Calculated properties

- perovskite MoSrO3 (space group Pm-3m, cubic): PET-MAD-S 1.6 (machine-learned potential) G_VRH 77.20 GPa, E_Hill 201.6 GPa, second-order elastic constant C11 311.3 GPa, second-order elastic constant C12 103.2 GPa, second-order elastic constant C44 63.11 GPa, Poisson's ratio (Hill) 0.305 [observed: shear modulus = 70 GPa (cubic perovskite)]
- InTlS2-III: PBEsol G_VRH 25.16 GPa, E_Hill 65.36 GPa, second-order elastic constant C11 89.24 GPa, second-order elastic constant C12 39.57 GPa, second-order elastic constant C13 36.01 GPa, second-order elastic constant C33 85.48 GPa
- InLu3N4 (space group I4/mmm, tetragonal): PET-OMAD-S (machine-learned potential) G_VRH 124.9 GPa, E_Hill 280.4 GPa, second-order elastic constant C11 258.1 GPa, second-order elastic constant C12 42.85 GPa, second-order elastic constant C13 60.79 GPa, second-order elastic constant C33 271.0 GPa
- Pr2CoTiO6 (space group Fm-3m): PET-OMat-S (machine-learned potential) G_VRH 75.59 GPa, E_Hill 196.0 GPa, second-order elastic constant C11 277.1 GPa, second-order elastic constant C12 102.3 GPa, second-order elastic constant C44 68.60 GPa
- Zn6WZr (space group P4/mmm, tetragonal): PET-OMat-S (machine-learned potential) G_VRH 68.65 GPa, E_Hill 173.6 GPa, second-order elastic constant C11 187.4 GPa, second-order elastic constant C12 88.83 GPa, second-order elastic constant C13 90.81 GPa, second-order elastic constant C33 188.4 GPa
- InOsBa2O6 (space group Fm-3m, cubic): r2SCAN (remark: not the ground state) G_VRH 86.57 GPa, E_Hill 220.3 GPa, second-order elastic constant C11 285.9 GPa, second-order elastic constant C12 98.78 GPa, second-order elastic constant C44 82.21 GPa, largest local magnetic moment (spin contribution) 1.375 Bohr magnetons
- ScBi2FeO6 (space group R3): PET-OMat-S (machine-learned potential) G_VRH 48.41 GPa, E_Hill 125.6 GPa, second-order elastic constant C11 205.8 GPa, second-order elastic constant C12 105.0 GPa, second-order elastic constant C13 50.52 GPa, second-order elastic constant C33 141.0 GPa
- CdCl2 (space group R-3m, rhombohedral): LDA G_VRH 13.07 GPa, E_Hill 34.37 GPa, second-order elastic constant C11 63.51 GPa, second-order elastic constant C12 26.87 GPa, second-order elastic constant C13 19.52 GPa
- ordered SnTe0.5S0.5 (space group P4/mmm, tetragonal): PBEsol G_VRH 30.18 GPa, E_Hill 76.20 GPa, second-order elastic constant C11 93.54 GPa, second-order elastic constant C12 58.63 GPa, second-order elastic constant C13 8.58 GPa, second-order elastic constant C33 141.9 GPa
- AuLaSb2 (space group P4/nmm, tetragonal): PET-OMat-S (machine-learned potential) G_VRH 28.66 GPa, E_Hill 74.34 GPa, second-order elastic constant C11 97.61 GPa, second-order elastic constant C12 38.80 GPa, second-order elastic constant C13 49.96 GPa, second-order elastic constant C33 77.36 GPa
- MoNbN2 (space group P6_3/mmc, hexagonal): MACE-MPA-0 (machine-learned potential) G_VRH 181.8 GPa, E_Hill 477.1 GPa, second-order elastic constant C11 666.8 GPa, second-order elastic constant C12 312.6 GPa, second-order elastic constant C13 249.5 GPa, second-order elastic constant C33 869.4 GPa
- wurtzite CdS: r2SCAN+D3(BJ) G_VRH 16.34 GPa, E_Hill 45.15 GPa, second-order elastic constant C11 86.49 GPa, second-order elastic constant C12 55.38 GPa, second-order elastic constant C13 47.89 GPa, second-order elastic constant C33 95.51 GPa [observed: shear modulus = 15 GPa, Young's modulus = 42 GPa (hexagonal, 293 K, polycrystal average from single-crystal data), C11 = 83.1 GPa (greenockite, single crystal, 298 K, constant electric field), C12 = 52.08 GPa (B4 (α-ZnS type), 300 K), C13 = 45.67 GPa (hexagonal, single crystal, 298 K), C33 = 93.8 GPa (hexagonal, class 6mm)]
- Bi6TeSe5 (space group P3m1, trigonal): PET-OMAD-S+D3(BJ) (machine-learned potential) G_VRH 19.19 GPa, E_Hill 50.70 GPa, second-order elastic constant C11 72.41 GPa, second-order elastic constant C12 28.38 GPa, second-order elastic constant C13 41.05 GPa, second-order elastic constant C33 59.67 GPa
- cubic SnBaO3 (space group Pm-3m, cubic): rigid-ion Morse (force field) G_VRH 92.22 GPa, E_Hill 230.6 GPa, second-order elastic constant C11 267.2 GPa, second-order elastic constant C12 97.49 GPa, second-order elastic constant C44 97.48 GPa, Poisson's ratio (Hill) 0.251 [observed: shear modulus = 99.9 GPa (ceramic, 298 K, 95% dense), Young's modulus = 244 GPa (cubic, ceramic), Poisson's ratio = 0.22 (cubic, ceramic, 298 K, about 95% dense, derived from measured E and G)]
- Ga3AlP2Sb2 (space group I212121): PET-OMat-S (machine-learned potential) G_VRH 35.55 GPa, E_Hill 88.38 GPa, maximum zone-centre phonon frequency ω_max of the modelled cell 366.8 cm⁻¹, total energy with respect to the Pmm2-ordered phase -0.170 meV/atom
- In2ZnCoLi4 (space group R3m, rhombohedral): MACE-MPA-0 (machine-learned potential) G_VRH 30.21 GPa, E_Hill 74.45 GPa, second-order elastic constant C11 98.01 GPa, second-order elastic constant C12 25.38 GPa, second-order elastic constant C13 15.82 GPa, second-order elastic constant C33 106.8 GPa
- Sn2Ce3Ca3 (space group Pmmm, orthorhombic): PET-OMat-S (machine-learned potential) G_VRH 23.41 GPa, E_Hill 56.39 GPa
- Al2MgO4 spinel (space group Fd-3m, cubic): PBEsol G_VRH 98.45 GPa, E_Hill 252.2 GPa, second-order elastic constant C11 267.9 GPa, second-order elastic constant C12 154.1 GPa, second-order elastic constant C44 142.1 GPa [observed: shear modulus = 106 GPa (294 K, impulse excitation of vibration), Young's modulus = 272 GPa (294 K, impulse excitation of vibration), C11 = 282 GPa (spinel, 298 K), C12 = 153 GPa (spinel, single crystal, 298 K), C44 = 154.8 GPa (cubic, single crystal, 298 K)]
- HfAs (space group Fm-3m): PET-OMat-S (machine-learned potential) G_VRH 50.05 GPa, E_Hill 132.5 GPa, second-order elastic constant C11 301.6 GPa, second-order elastic constant C12 37.26 GPa, second-order elastic constant C44 22.52 GPa, Poisson's ratio (Hill) 0.324
- AlScO3 (space group Pm-3m, cubic): rigid-ion Morse (force field) G_VRH 109.8 GPa, E_Hill 275.4 GPa, ΔE (vs. I4/mcm phase) 258.2 meV/atom, Poisson's ratio (Hill) 0.253, longitudinal sound velocity vl (polycrystalline) 9.116 km/s, isotropic aggregate VS 5.240 km/s [observed: AlScO3 (perovskite, Pnma): shear modulus = 140 GPa (isotropic aggregate value), longitudinal speed of sound = 10.08 km/s (isotropic aggregate), transverse speed of sound = 5.72 km/s (isotropic aggregate value)]
- SnGeSSe (space group R3m): PET-OMAD-S (machine-learned potential) G_VRH 25.39 GPa, E_Hill 64.26 GPa, second-order elastic constant C11 90.48 GPa, second-order elastic constant C12 26.57 GPa, second-order elastic constant C13 33.44 GPa, second-order elastic constant C33 53.43 GPa
- PtNa2H6 (space group Fm-3m, cubic): MACE-MPA-0 (machine-learned potential) G_VRH 19.40 GPa, E_Hill 48.99 GPa, second-order elastic constant C11 56.49 GPa, second-order elastic constant C12 23.37 GPa, second-order elastic constant C44 21.56 GPa, Poisson's ratio (Hill) 0.263
- NiTiSi (space group P-62m, hexagonal): SevenNet-0 (machine-learned potential) G_VRH 65.59 GPa, E_Hill 175.4 GPa, second-order elastic constant C11 250.0 GPa, second-order elastic constant C12 126.7 GPa, second-order elastic constant C13 151.9 GPa, second-order elastic constant C33 255.4 GPa
- Sr3BPO3 (space group P6_3/mmc, hexagonal), on the lattice of Ba3BPO3: PBEsol G_VRH 24.46 GPa, E_Hill 58.16 GPa, second-order elastic constant C11 75.88 GPa, second-order elastic constant C12 24.42 GPa, second-order elastic constant C13 10.21 GPa
- Ga6Al2NAs7 (space group P3m1): MACE-MPA-0 (machine-learned potential) G_VRH 27.94 GPa, E_Hill 74.36 GPa, second-order elastic constant C11 108.2 GPa, second-order elastic constant C12 66.06 GPa, second-order elastic constant C13 42.94 GPa, second-order elastic constant C33 138.9 GPa
- Hg7S4Se3 (space group R3m, rhombohedral): Stillinger-Weber (force field) G_VRH 21.65 GPa, E_Hill 58.05 GPa, second-order elastic constant C11 92.67 GPa, second-order elastic constant C12 46.77 GPa, second-order elastic constant C13 43.08 GPa, second-order elastic constant C33 95.45 GPa
- In2PbO4 (space group Ama2, orthorhombic): MACE-MPA-0 (machine-learned potential) G_VRH 14.44 GPa, E_Hill 37.84 GPa, Poisson's ratio (Hill) 0.310, longitudinal sound velocity vl (polycrystalline) 2.929 km/s, isotropic aggregate VS 1.538 km/s, θD from the mean sound velocity 190.4 K
- ordered In1.5Ga0.5S3 (space group R3, rhombohedral): PBE G_VRH 22.44 GPa, E_Hill 61.04 GPa, second-order elastic constant C11 116.9 GPa, second-order elastic constant C12 68.10 GPa, second-order elastic constant C13 44.83 GPa
- Ni2MnFe2 (space group I4mm, tetragonal): PET-OMat-S (machine-learned potential) G_VRH 71.98 GPa, E_Hill 181.2 GPa, second-order elastic constant C11 266.8 GPa, second-order elastic constant C12 -0.34 GPa, second-order elastic constant C13 100.4 GPa, second-order elastic constant C33 194.6 GPa
- Ti2BiNaO6 (space group P4/mmm, tetragonal): PBEsol G_VRH 89.20 GPa, E_Hill 231.4 GPa, second-order elastic constant C11 316.8 GPa, second-order elastic constant C12 104.2 GPa, second-order elastic constant C13 135.3 GPa
- InAuCa6 (space group C2/m, monoclinic): PET-OMAD-S (machine-learned potential) G_VRH 13.00 GPa, E_Hill 32.96 GPa
- LuGdO3 (space group P3m1, trigonal): MACE-MPA-0 (machine-learned potential) G_VRH 36.64 GPa, E_Hill 101.7 GPa, second-order elastic constant C11 251.4 GPa, second-order elastic constant C12 154.4 GPa, second-order elastic constant C13 101.5 GPa, second-order elastic constant C33 187.1 GPa